Simulation summary

Mg3Zn (Cmcm) was studied in r²SCAN, where its solar-weighted absorptance of a planar surface equals 15 %, its Q<sub>LSP</sub> (−ε′/ε″) at 300 nm equals 4.71, its optical reflectance for 300 nm light equals 87 % and its luminous transmittance in daylight (10 nm film) equals 16 %.
Within r²SCAN, B1 ZrN is found to have an electrical resistivity of a square nanowire 8 nm wide at room temperature (r2SCAN) of 20.8 μΩ-cm.
Within r²SCAN, Li2 Si1 Te4 Zn1 (I-42m) is found to have a net magnetic moment μ of 0.00 μ_B/atom.
Within BEEF-vdW, NbBe2 (Fd-3m) (compare: mixture) is found to have a DFT formation energy E<sub>form</sub> (BEEF-vdW) of -0.188 eV per atom, a BEEF-vdW ensemble standard deviation of the formation energy of 0.035 eV per atom, a spread in the energy relative to the mixture of competing phases of 28 meV atom⁻¹ and an ensemble probability of stability against decomposition into its competing phases of 24 %. When NbBe2 (Fd-3m) is measured, the formation enthalpy is -61.09 kJ/mol (298.15 K).
Hg1 Mo1 Ti2 (Fm-3m) was studied in r2SCAN+rVV10, where its crystal density equals 9.79 g cm⁻³, its formation energy with respect to competing phases equals 125 meV atom⁻¹, its atomisation energy per atom equals 4.22 eV per atom and its N(E<sub>F</sub>) equals 0.82 per eV per atom.
Within HSE, chalcopyrite BeCN<sub>2</sub> (I-42d) is found to have a theoretical band gap of 5.18 eV.
H1 Li1 O7 Sr1 Ta2 (Ama2) was studied in HSE, where its theoretical minimum direct energy gap equals 3.87 eV.
B4 Mn3 (Immm) was studied in GGA-PBE, where its formation energy per atom equals -0.40 eV per atom. Experimentally, B4 Mn3 (Immm) has a formation enthalpy of -236.4 kJ/mol (orthorhombic, 298 K).
F1 Na3 O10 P2 Ti2 (Fmm2) was studied in HSE, where its theoretical band gap equals 5.28 eV.
Within HSE, Cu1 O1 Rb1 (Cmcm) is found to have a theoretical band gap of 2.25 eV.
Within r2SCAN+rVV10, Hf1 I2 Sb1 Zr1 (P3m1) is found to have a crystal density of 7.04 g cm⁻³, an atomisation energy per atom of 4.39 eV per atom and a N(E<sub>F</sub>) of 0.33 per eV per atom.
ScSe (P63/mmc) was studied in PET-OMAD, harmonic (on a structure that the potential relaxed and DFT didn't), where its lowest Γ-point optical phonon frequency from a machine-learned potential (negative if imaginary) equals 151 cm^-1, its MLIP highest zone-center phonon frequency without the non-analytical correction equals 261 cm^-1, its lowest phonon frequency at cell-doubling wavevectors from a machine-learning potential (negative if imaginary) equals 73 cm^-1, its most negative phonon frequency (MLIP, 0 if no imaginary modes) equals 0 cm^-1, its MLIP maximum phonon frequency equals 261 cm^-1 and its average vibrational frequency calculated with a machine-learned force field equals 168 cm^-1.
Re1 Ti2 W1 (Fm-3m) was studied in PET-OMAD, where its (∂P/∂T)_V at room temperature (MLIP) equals 4.33 MPa/K.
KLaGeSe4 (P21) was studied in HSE, where its theoretical minimum direct energy gap equals 2.59 eV.
Mn1 Se3 Th1 (Cmcm) was studied in r²SCAN, where its volume per atom equals 24.2 Å^3/atom. When it is measured, the volume is 23.95 Å³/atom (diffraction).
CuPt-ordered GaAs<sub>0.5</sub>P<sub>0.5</sub> was studied in r²SCAN, where its formation energy per atom equals -0.48 eV per atom.
Within r2SCAN+rVV10, schiavinatoite (NbBO<sub>4</sub>) is found to have a frequency of the highest optical mode at q = 0 neglecting LO–TO splitting of 993 cm^-1, a wavenumber of the most intense Raman band in the 120–400 cm⁻¹ region of 238 cm^-1, a Raman scattering efficiency of the strongest peak in the 120–400 cm⁻¹ range of 97.3 10⁻⁹ per cm and steradian, a differential Raman cross-section per unit volume summed over all non-LO lines between 120 and 400 cm⁻¹ of 142.3 10⁻⁹ per cm and steradian and a fraction of the full spectrum's integrated Raman intensity due to the strongest line from 120 to 400 cm⁻¹ of 7 %.
RbTe (Pbam) was studied in r²SCAN, where its crystal density equals 4.39 g cm⁻³, its formation energy with respect to competing phases equals -17 meV atom⁻¹ and its atomisation energy per atom equals 2.53 eV per atom.
Te3 Zr2 (R3m) was studied in r2SCAN+D4, where its theoretical band gap equals 0.00 eV.
Within the Bethe-Salpeter equation (on r2SCAN's bands), K2 O7 Zr3 (P2<sub>1</sub>/m) (gap: G0W0) is found to have a BSE binding energy of the lowest singlet exciton of 1.431 eV, a first bright exciton energy above S<sub>1</sub> of 232 meV, an offset above S<sub>1</sub> of the lowest singlet exciton that is not optically dark of 232 meV, a total oscillator strength density of the lowest-lying bright exciton of 0.13 per nm³ and a polarization-maximized oscillator strength of the lowest bright excitonic transition of 0.4 per nm³.
Within r2SCAN+rVV10, BaIBr (Pnma) is found to have a volume per atom of 36.9 Å^3/atom.
Ca1 Mg1 O6 Ti2 (R3) was studied in PBE0, where its volume per atom equals 10.8 Å^3/atom.
Within r²SCAN, B1 P1 (R3m) is found to have a conduction-band effective mass of 0.33 m₀. Experiment gives B1 P1 (zincblende, F-43m) an electron mass of 0.67 m_e (300 K).
Within r²SCAN, CeTiO4 (P21/c) is found to have a crystal density of 5.79 g cm⁻³, a formation energy with respect to competing phases of 38 meV atom⁻¹ and an atomisation energy per atom of 6.82 eV per atom.